1. Hf2Ge [I4/mcm], +1.2% biaxial strain in the (001) plane: GGA-PBEsol (remark: doubtful: the k-mesh, or the interpolation on it, may be too coarse) density of states N(E) averaged over approximately EF ± 0.2 eV 0.364 states/eV per atom
2. TaNi2 [I4/mmm]: rev-vdW-DF2 density of states N(E) averaged over approximately EF ± 0.2 eV 0.451 states/eV per atom, average Fermi velocity 4.135 10⁵ m/s
3. rutile GeO2, at 12 GPa: GGA-PBEsol average volume per atom 9.0 Å3/atom [experimental value: GeO2 (P42/mnm) at ambient pressure: volume 9.20 Å³/atom (diffraction)]
4. MgGeN2 [R3m], +0.75% biaxial strain in the (0001) plane: GGA-PBEsol C33 290.6 GPa, C44 53.85 GPa, elastic strain energy 1.225 meV per atom, half-trace of the in-plane stress tensor (compression negative) 2.400 GPa, ν (Hill average) 0.277, polycrystalline longitudinal sound velocity 7.227 km s⁻¹
5. Sr4Se3O [Pm-3m]: DFT-LDA (remark: doubtful: it includes the strain energy of another functional's geometry) SrO–SrSe mixing energy (Fm-3m endmembers as reference) 238.5 meV per atom
6. GaP, +1.6% biaxial strain in the (001) plane: GGA-PBEsol ν (Hill average) 0.229, polycrystalline longitudinal sound velocity 6.019 km s⁻¹, speed of sound (shear waves, polycrystal) 3.569 km s⁻¹, ΘD (elastic) 430.4 K [experimental value: unstrained GaP (F-43m): Poisson's ratio 0.31 (single crystal), longitudinal speed of sound 6.32 km/s (298 K), transverse speed of sound 3.75 km/s; unstrained GaP (cubic, F-43m): Debye temperature 460 K]
7. ScAg2 [I4/mmm]: GGA-PBEsol unit cell dimension a 3.501 Å, lattice constant c 8.819 Å, theoretical density 8.011 g/cm3, nearest-neighbor distance averaged over all atoms 2.878 Å [experimental value: a = 3.519, c = 8.992 Å (MoSi2 type)]
8. AlB2-type TiB2 [P6/mmm], -2.4% uniaxial strain along [1-100]: PET-MAD-S 1.6 (machine-learned potential) (remark: without LO-TO splitting) top zone-centre optical mode 877 cm-1
9. L12 PdCu3, +1.6% biaxial strain in the (001) plane: CHGNet 0.3.0 (machine-learned potential) minimum optical phonon frequency ω_min at the Γ point (imaginary modes negative) 103.5 cm-1
10. rock-salt BaTe: GW (G0W0 from PBE) calculated minimum direct band gap 2.906 eV
11. NiCu2In [F-43m]: GGA-PBEsol theoretical density 9.464 g/cm3, nearest-neighbor distance averaged over all atoms 2.578 Å, unit cell dimension a 5.953 Å, In-site bond length averaged over the 8 nearest neighbours 2.578 Å
12. T2-MgAl2C2, -1.6% biaxial strain in the (11-20) plane: GGA-PBEsol (remark: doubtful) hole effective mass (harmonic mean over directions) 0.626 m0